{"compound": "TaW2Mo", "space_group": "F-43m", "method": "r²SCAN", "volume [Å³/atom]": 16.3}
{"compound": "TlGaS₂", "space_group": "P6̄m2, #187", "method": "r²SCAN+rVV10", "remark": "doubtful: it includes the strain energy of another functional's geometry", "formation energy [eV/atom]": -0.48}
{"compound": "HfZrTi₂O₈", "space_group": "C222, #21", "method": "r²SCAN", "remark": "doubtful", "mean electron effective mass [m_e]": 0.83}
{"compound": "ScInO₃", "space_group": "P6₃/mmc, #194", "system": "with the lattice vectors of ScGaO₃", "method": "GGA-PBEsol", "hole mass (harmonic mean over directions) [m_e]": 1.249}
{"compound": "FePt₂Pd", "space_group": "P4/mmm, #123", "method": "r²SCAN", "remark": "not the ground state", "density of states within about 0.2 eV of the Fermi level [states/eV per atom]": 0.660, "mean Fermi velocity [10⁵ m/s]": 4.237, "spin polarisation near the Fermi level [%]": -38.02, "largest spin moment on one atom [μB]": 3.570}
{"compound": "Ba₂SnTiO₆", "space_group": "Fm3̄m, #225", "system": "uniaxial [001] strain of +2%", "method": "MACE-MPA-0 (machine-learned potential)", "energy relative to the unstrained cell [meV/atom]": 3.342, "uniaxial stress, positive in tension [GPa]": 3.784}
{"compound": "B2 AlRh", "space_group": "Pm3̄m, #221", "system": "with the lattice vectors of MnRh", "method": "r²SCAN+rVV10", "remark": "doubtful", "mean Fermi velocity [10⁵ m/s]": 5.304}
{"compound": "Zn₃Ge", "space_group": "I4/mmm, #139", "method": "r²SCAN", "density of states within about 0.2 eV of the Fermi level [states/eV per atom]": 0.290, "mean Fermi velocity [10⁵ m/s]": 13.84}
{"compound": "rock-salt BaTe", "space_group": "Fm-3m", "system": "+2.4% uniaxial strain along [001]", "method": "GGA-PBE", "energy relative to the unstrained cell [meV/atom]": 4.599, "uniaxial stress, positive in tension [GPa]": 1.321}
{"compound": "Hf₃ZrNb₂N₆", "space_group": "P3m1, #156", "method": "GGA-PBE", "formation energy [eV/atom]": -1.50}
{"compound": "tetragonal Pt₂Si", "method": "CHGNet 0.3.0 (machine-learned potential)", "remark": "doubtful", "lowest optical phonon at the zone centre (negative if imaginary) [cm⁻¹]": 97.26}
{"compound": "ordered MnSe₀.₅Te₀.₅", "space_group": "P6̄m2, #187", "system": "+1% biaxial strain in (112̄0), no Poisson relaxation", "method": "GGA-PBE", "remark": "doubtful", "density of states within about 0.2 eV of the Fermi level [states/eV per atom]": 0.073}
{"compound": "Na₂PtC₂", "space_group": "P3̄m1, #164", "method": "HSEsol", "calculated band gap [eV]": 0.77}
{"compound": "K₂PtH₄", "space_group": "I4/mmm, #139", "system": "uniaxial [100] strain of -1.6%", "method": "HSE06@PBE", "calculated band gap [eV]": 3.81}
{"compound": "W₂Mo₅CrN₈", "space_group": "Pm, #6", "system": "uniaxial [010] strain of -3%, laterally clamped", "method": "GGA-PBE", "density of states within about 0.4 eV of the Fermi level [states/eV per atom]": 0.415}
{"compound": "Ni₃Cu₃Sn₂", "space_group": "Amm2, #38", "system": "(001) plane strained biaxially by +1.2%", "method": "GGA-PBEsol", "longest distance from Cu to its first shell of neighbours [Å]": 2.936, "strain normal to the (001) plane [%]": -1.175}
{"compound": "HgPtF₆", "space_group": "R3̄m, #166", "system": "with the lattice vectors of PbPtF₆", "method": "GGA-PBE", "calculated band gap [eV]": 0.28}
{"compound": "PbZnSSe", "space_group": "R3m, #160", "method": "MACE-MPA-0 (machine-learned potential)", "remark": "doubtful: it relaxed to a cell whose proportions differ from the given one's by over 8%", "volume [Å³/atom]": 25.5}
{"compound": "TiO₂", "space_group": "Fm3̄m, #225", "system": "with the lattice vectors of ZrO₂", "lab value": "unstrained TiO2 (anatase, I41/amd): smallest direct gap = 3.5 eV", "method": "GW (G0W0 from PBE)", "calculated smallest direct gap [eV]": 2.263}
{"compound": "ordered AlSb₀.₂₅As₀.₇₅", "space_group": "P4̄3m, #215", "method": "GGA-PBE", "hole mass (harmonic mean over directions) [m_e]": 0.193, "shear modulus (Hill average) [GPa]": 37.30, "Young's modulus (Hill average) [GPa]": 92.97, "elastic constant C11 [GPa]": 96.12, "elastic constant C12 [GPa]": 43.56}
{"compound": "ordered In₀.₆Al₀.₄P", "space_group": "R3m, #160", "method": "r²SCAN", "remark": "without LO-TO splitting", "highest zone-center phonon frequency [cm-1]": 457}
{"compound": "BaCuInH₆", "space_group": "F4̄3m, #216", "method": "GGA-PBEsol", "volume [Å³/atom]": 12.5}
{"compound": "Gd2MnAlO6", "space_group": "R-3", "system": "at 16 GPa", "method": "GGA-PBE", "remark": "doubtful", "density of states within about 0.2 eV of the Fermi level [states/eV per atom]": 0.532, "spin polarisation near the Fermi level [%]": 28.30}
{"compound": "WSSe", "space_group": "P-6m2", "lab value": "WSSe (P3m1): highest zone-centre phonon = 422 cm⁻¹ (film, 1 layer, 10 K, Raman)", "method": "PBE+D3(BJ)", "remark": "without LO-TO splitting", "highest zone-center phonon frequency [cm-1]": 424}
{"compound": "VSn2S6", "space_group": "P-3m1", "system": "at 3 GPa", "method": "r²SCAN", "remark": "doubtful: the average over energy may be far from the value at the Fermi level itself, and can even change the other way", "density of states within about 0.2 eV of the Fermi level [states/eV per atom]": 0.272}
{"compound": "Ga₅AlN₂P₄", "space_group": "Cm, #8", "system": "uniaxial [010] strain of -1%", "method": "GGA-PBEsol", "volume [Å³/atom]": 16.8}
{"compound": "Cs₂MnSnTe₄", "space_group": "Fddd, #70", "method": "GGA-PBE", "mean electron effective mass [m_e]": 0.35}
{"compound": "NbAl₂", "space_group": "I4/mmm, #139", "system": "pressure: 9 GPa", "method": "GGA-PBEsol", "lowest optical phonon at the zone centre (negative if imaginary) [cm⁻¹]": 248.5}
{"compound": "HfO2", "space_group": "P42/nmc", "system": "+4.5% shear strain between [001] and [100]", "lab value": "unstrained HfO2 (P21/c): highest zone-centre phonon = 773 cm⁻¹ (Raman scattering)", "method": "GGA-PBEsol", "remark": "without LO-TO splitting", "highest zone-center phonon frequency [cm-1]": 679}
{"compound": "ordered Ge₀.₇₅Sn₀.₂₅O₂", "space_group": "P2/m, #10", "method": "GGA-PBEsol", "calculated band gap [eV]": 1.17}
{"compound": "WMo3C4", "space_group": "P63/mmc", "system": "-2.4% biaxial strain in the (0001) plane", "method": "r²SCAN", "strain normal to the (0001) plane [%]": 1.323}
{"compound": "RbMg₂AsSe", "space_group": "I4̄m2, #119", "method": "GGA-PBEsol", "mean electron effective mass [m_e]": 0.13}